Task: estimate the DFT-PBEsol result for tetragonal BaTiO3 (space group P4mm) (+0.5% biaxial strain in the (001) plane).
Answer: volume 12.9 Å³/atom
As measured, unstrained BaTiO3 (P4mm) has a volume of 12.85 Å³/atom (diffraction).

Q: What does r2SCAN+rVV10 give for PbS (space group #194) (initially wurtzite)?
A: The volume is 32.0 Å³/atom.
Experimentally, PbS (Fm-3m) has a volume of 25.86 Å³/atom (120 K, diffraction).

Q: What does DFT-PBE give for In4Al3P3As4 (space group #160)?
A: The volume is 25.7 Å³/atom.

Q: What does DFT (LDA) give for Al2CO (space group P-6m2)?
A: The volume is 10.3 Å³/atom.